Task: estimate the HSE06@PBE result for PbCsI2Br [P4/mmm, tetragonal] (pressure: 4 GPa).
Answer: theoretical smallest direct gap 0.835 eV

Q: What does GGA-PBE give for a two-dimensional (2D) nanosheet of SnZrS2Se2?
A: The a-axis lattice constant is 3.749 Å, the b is 6.653 Å, the average nearest-neighbor distance is 2.632 Å, the z_max − z_min of the atomic positions is 3.232 Å, the minimum distance from Zr to its nearest neighbors is 2.572 Å and the longest Zr bond length in the first coordination shell is 2.776 Å.

Task: estimate the r2SCAN meta-GGA result for CuAl2 [I4/mmm] (on the lattice of RuAl2).
Answer: average nearest-neighbor distance 2.580 Å and average Cu-site bond length (14 nearest neighbors) 2.778 Å

Task: estimate the GGA-PBEsol result for Sn8CuAu [C222, orthorhombic] (+2% [100] uniaxial strain, lateral dimensions fixed).
Answer: theoretical energy gap 0.00 eV

Q: What does PET-OMAD-S (machine-learned potential) give for Mo3ScN [Pm-3m] (at 1.5 GPa)?
A: The mean atomic volume is 14.1 Å^3/atom.

Task: estimate the r2SCAN meta-GGA result for AlTa3C2 [P6_3/mmc, hexagonal].
Answer: a-axis lattice constant 3.090 Å, cell length c 19.21 Å, density 12.41 g/cc, average nearest-neighbor distance 2.303 Å, minimum distance from Al to its nearest neighbors 2.850 Å and longest Al bond length in the first coordination shell 3.090 Å
Experimentally, AlTa3C2 (P63/mmc) has a = 3.1, c = 19.2 Å (293 K, diffraction) and a density of 12.2 g/cm³ (theoretical density from lattice parameters).

Task: estimate the DFT-LDA result for ordered PbSe0.25Te0.75 [R-3m, rhombohedral].
Answer: a-axis lattice constant 4.458 Å, cell length c 43.63 Å, density 8.562 g/cc and average nearest-neighbor distance 3.134 Å

Task: estimate the GGA-PBEsol result for ordered PbS0.2Se0.2Te0.6 [I4mm, tetragonal].
Answer: theoretical smallest direct gap 0.487 eV

Q: What does GGA-PBE give for Hf2ZrSiO8 [Amm2]?
A: The m_e* is 1.09 m_0.

Task: estimate the GFN1-xTB (tight binding) result for zinc-blende InP.
Answer: mean atomic volume 26.7 Å^3/atom
When InP (F-43m) is measured, the volume is 25.03 Å³/atom (diffraction).

Task: estimate the GGA-PBEsol result for Nb2SeS [P-6m2] (remark: doubtful: it includes the strain energy of another functional's geometry).
Answer: ΔE_f -0.85 eV atom⁻¹

Task: estimate the DFT-LDA result for MnCl2 [C2/m].
Answer: maximum site-projected spin moment 4.692 Bohr magnetons